Computed values

Compound, Space group, System, Method, Remark, Work function [eV], experimental value
TiW2Mn, F-43m, "(110) surface, 8.6 Å film", optB86b-vdW, -, 4.88, -
rhombohedral Ru4WTi3, No. 166, "(11-20) surface plane, 8.6 Å film", HSE06, -, 4.69, -
RuNi5, Pmmn, "(010) surface, 11.2 Å film", r²SCAN+rVV10, -, 4.62, -
Sr2NiGe2, C2/m, "(010) surface, 8.6 Å film", HSE06, -, 3.08, -
cubic GaNiPdTi, No. 216, "(110) surface plane, 6.4 Å film", MVS, -, 4.24, -
orthorhombic FeCa3N3, No. 63, "(110) surface plane, 12.8 Å film", GGA-PBEsol, -, 2.57, -
V2Ti, -, "(110)-cut slab, about 9 Å thick, with Sc for the outermost Ti", HSE06, -, 3.98, -
orthorhombic AuPt, No. 65, "(100) surface plane, 6.9 Å film", r²SCAN, -, 4.82, -
orthorhombic Ni4Nb, No. 74, "(001) surface plane, 6.1 Å film", GGA-PBEsol, -, 4.88, -
ordered InSe0.75S0.25, -, "Cl_Se center (site 3 of 3) in a sheet, 1 in 12", HSE06, doubtful, 4.02, -
trigonal Bi2ZrHf3As2, No. 156, "(11-20) surface plane, 7.8 Å film", WC, -, 3.99, -
Rh2BaGeP, -, "(100)-cut slab, about 8 Å thick, with Co for the outermost Rh", GGA-PBEsol, -, 3.76, -
orthorhombic Ag2Te3, No. 71, "(001) surface plane, 5.0 Å film", GGA-PBEsol, -, 5.17, -
tetragonal AgPd2W, No. 123, "(110) surface plane, 7.9 Å film", r²SCAN, -, 4.47, -
rhombohedral Bi2AuSb, No. 166, "(10-10) surface plane, 5.0 Å film", EV93, -, 3.27, -
tetragonal Pt5V4Ti, No. 123, "(110) surface plane, 7.6 Å film", r²SCAN+D3(BJ), -, 4.66, -
tetragonal Ag2ScY3, No. 123, "(110) surface plane, 10.0 Å film", HSE03, -, 3.09, -
Ti4Al5, I4/mmm, "(110) surface, 12.2 Å film", r²SCAN, -, 4.44, -
In6GaBi2, C2/m, "(001) surface, 7.9 Å film", r²SCAN+D4+SOC, -, 3.78, -
monoclinic Mo2TaS6, No. 8, "two-dimensional structure, 1 layer", GGA-PBEsol, -, 5.86, -
Sn2Ca, -, "(10-10)-cut slab, about 12 Å thick, with Ge for the outermost Sn", r²SCAN, doubtful, 4.34, -
perovskite IrSrO3, -, "(100) surface plane, 11.2 Å film", MS-B86bl, "doubtful: the cells may differ in a second way, such as a distortion that only some of them made, so their differences needn't come from the stated change", 4.81, "IrSrO3 (orthorhombic perovskite, Pnma): work function 5.3 eV (film, XPS secondary electron cut-off)"
BiSbSeTe2, -, "Br substituting for Te (next to 3 Bi) in a sheet, 25% Br", LDA, doubtful, 4.38, -
tetragonal InRh3, No. 139, "(100) surface plane, 5.9 Å film", HSE06, -, 4.79, -